Computed values

With r2SCAN+rVV10, we obtain for KBO4H4 (No. 88) an energy of formation of -1.6 eV/atom.
With r2SCAN+U+rVV10, we obtain for K2CuFeCl6 (P4/m) an energy of formation of -1.5 eV/atom.
Calculations on Zn3Be2Ni3 (No. 123) with r2SCAN meta-GGA yield an energy of formation of -0.3 eV/atom.
With r2SCAN meta-GGA, we obtain for Nb4MnN5 (No. 166) an energy of formation of -1.2 eV/atom.
Calculations on LiBaF3 (P63/mmc) with r2SCAN meta-GGA yield an energy of formation of -3.8 eV/atom.
Calculations on MnCoZnO3 (No. 9) with r2SCAN meta-GGA yield an energy of formation of -1.5 eV/atom.
With r2SCAN+U, we obtain for Fe4Li5Na3O12 (No. 5) an energy of formation of -1.8 eV/atom.
With r2SCAN meta-GGA, we obtain for antiperovskite AlSc3N an energy of formation of -1.2 eV/atom.
With r2SCAN+rVV10, we obtain for Fr3Sb2Cl9 (R3m) an energy of formation of -1.7 eV/atom.
Calculations on BaBOF3 (No. 14) with r2SCAN meta-GGA yield an energy of formation of -3.6 eV/atom.
With r2SCAN meta-GGA, we obtain for VMgCaN3 (No. 9) an energy of formation of -1.3 eV/atom.
With r2SCAN meta-GGA, we obtain for A15 IrNb3 an energy of formation of -0.5 eV/atom.
With DFT (PBE), we obtain for vanadium aluminum carbide MAX phase (No. 194) an energy of formation of -0.5 eV/atom. In experiments on V2AlC (P63/mmc), the formation enthalpy is -188 kJ/mol (give or take 0.037, at 298 K, from a reaction's equilibrium temperature).
With r2SCAN meta-GGA, we obtain for LaAcAl2O6 (I4/mmm) an energy of formation of -3.6 eV/atom.
Calculations on PtHgF6 (No. 148) (non-spin-polarized) with r2SCAN meta-GGA yield an energy of formation of -1.6 eV/atom.
Calculations on Ba3P2Se8 (No. 5) with r2SCAN meta-GGA yield an energy of formation of -1.3 eV/atom.
With r2SCAN meta-GGA, we obtain for GaTlO2 (No. 64) an energy of formation of -1.5 eV/atom.
Calculations on famatinite-type Cu3SbSe4 with DFT (PBE) yield an energy of formation of -0.2 eV/atom. When Cu3SbSe4 (I-42m) is measured, the formation enthalpy is -178 kJ/mol (at 298 K, by electromotive force measurements).
Calculations on Na2GeWO6 (R-3) with r2SCAN meta-GGA yield an energy of formation of -2.1 eV/atom.
Calculations on ReAg2I6 (No. 189) with r2SCAN+rVV10 yield an energy of formation of -0.1 eV/atom.
Calculations on TlTe (R3m) with r2SCAN+rVV10 yield an energy of formation of -0.1 eV/atom. When TlTe (I4/mcm) is measured, the formation enthalpy is -45 kJ/mol (at 298 K, by electromotive force measurements).
Calculations on Be3Sr2O5 (No. 174) (non-spin-polarized) with r2SCAN meta-GGA yield an energy of formation of -3.0 eV/atom.
With r2SCAN meta-GGA, we obtain for rubidium dihydrogen phosphate (No. 4) an energy of formation of -2.0 eV/atom. When RbH2PO4 (I-42d) is measured, the formation enthalpy is -1562.9 kJ/mol (298 K).
With DFT (PBE), we obtain for Bi4Pd3La3 (No. 220) an energy of formation of -0.9 eV/atom.
With r2SCAN meta-GGA, we obtain for PtNb2C (No. 194) an energy of formation of -0.6 eV/atom.
With r2SCAN+U, we obtain for NiCa4O5 (No. 12) an energy of formation of -2.8 eV/atom.
Calculations on Dy2SiTe (C2/m) with DFT (PBEsol) yield an energy of formation of -1.1 eV/atom.
With DFT (PBE), we obtain for Y3Si5 (No. 189) an energy of formation of -0.7 eV/atom.
With r2SCAN meta-GGA, we obtain for magnesium thioaluminate (No. 166) an energy of formation of -1.4 eV/atom.
With r2SCAN+U, we obtain for V3Tc2F15 (C2) an energy of formation of -2.8 eV/atom.
With optB86b-vdW, we obtain for NaSiO2(OH) (P1) an energy of formation of -2.2 eV/atom.
With r2SCAN+U, we obtain for bismuth ferrite (No. 198) an energy of formation of -1.4 eV/atom.